## copper indium sulfide (CuInS2) (space group #33)
r2SCAN results
volume: 21 Å³ per atom
lab value: CuInS2 (I-42d): volume 21.22 Å³/atom (diffraction)

## Co2CuS3 (space group #44)
r2SCAN results
formation energy: -0.4 eV per atom

## Zn3Cu3Cs2Se6 (space group #155)
r2SCAN+rVV10 results
magnetic moment: 0.0 μB per atom

## Mn2Ti (space group #166)
a learned potential, harmonic, on a structure that the potential relaxed and DFT didn't results
lowest optical phonon at Γ (negative if imaginary) by a learned potential: 183 cm⁻¹
highest phonon at Γ without the LO shift by a learned potential: 387 cm⁻¹
lowest phonon among the waves that double the cell (negative if imaginary) by a learned potential: 131 cm⁻¹
most imaginary phonon (negative, or 0 if there is none) by a learned potential: 0 cm⁻¹
top of the phonon spectrum by a learned potential: 387 cm⁻¹
mean phonon frequency by a learned potential: 212 cm⁻¹

## NaHg2 (space group P6/mmm)
PBE results
formation energy: -0.3 eV per atom
lab value: formation enthalpy -78.24 kJ/mol (powder, 291 K, calorimetry)

## RhScSiH (space group #62)
r2SCAN results
volume: 12 Å³ per atom

## CrNaK2As2 (space group #12)
r2SCAN results
largest atomic moment: 3.13 μB
magnetisation: 0.20 T
size of the spin polarisation at Fermi level: 100 %
lead of parallel spins over the best other order: 6 meV per magnetic atom

## Eu3AsBr3 (space group #221)
r2SCAN+rVV10 results
density: 5.70 g/cm³
energy above competing phases: 4 meV/atom
cohesive energy: 4.14 eV/atom
states at Fermi level: 0.09 per eV per atom

## LiBC2 (space group C2/m)
r2SCAN results
volume: 8 Å³ per atom

## W2Hf2SiH5 (space group #129)
r2SCAN results
formation energy: -0.3 eV per atom

## InGePN4 (space group I-4)
HSE06 results
computed least direct gap: 4.46 eV

## Ta3HfHoC5 (space group #8)
PBE results
remark: 4f moments left out
magnetic moment: 0.0 μB per atom